formula  symmetry  system  functional  result  measured
Sr3Al2As4 (strontium aluminum arsenide)  C2/c  C_As defect  the study of a defect (r²SCAN+rVV10, against HSE06's band edges, with one trapped carrier's self-interaction removed)  defect formation energy at mid-gap under the most favorable growth conditions 1.81 eV  -
Y4Sb2O  I4/mmm  -  DFT (r2SCAN)  ΔHf -1.63 eV/atom  -
KAgPS3  C2/m  -  hybrid DFT (HSE06)  theoretical smallest direct band-gap energy Eg,dir 2.57 eV  -
MgSbO3  R3  -  DFT (r2SCAN)  theoretical E_gap 2.35 eV  -
GdPd3As2 (gadolinium palladium arsenide)  C2/m  (001) slab  DFT (r2SCAN)  surface energy σ 0.97 J/m2  -
InSiS3  P-31m  -  DFT (r2SCAN)  net magnetization 0.00 μ_B/atom  -
CuPt-ordered GaAlAs2  -  -  hybrid DFT (HSE06)  theoretical E_gap 1.78 eV  -
Sr3CuZn3 intermetallic  Imm2  -  DFT (r2SCAN)  crystallographic density Dx 4.42 g/cm3; formation energy with respect to competing phases 12 meV atom⁻¹; energy of cohesion 2.13 eV/atom; N(EF) 0.75 per eV per atom  -
TlScS2 (thallium scandium sulfide)  P63/mmc  -  DFT (r2SCAN)  ΔHf -1.59 eV/atom  -
Ga2S3 (gallium(III) sulfide)  R-3c  -  r²SCAN+rVV10  bulk modulus B 101 GPa  Ga2S3 (Cc): bulk modulus 49 GPa (powder, high-pressure X-ray diffraction data of Lai et al.)
HfAu3 intermetallic  Pmmn  (100) slab  r²SCAN+rVV10  surface energy σ 1.71 J/m2  -
Pt3P2S8  P-3m1  -  r²SCAN+rVV10  shear modulus of elasticity 10 GPa; Young's modulus (Y) 25 GPa  -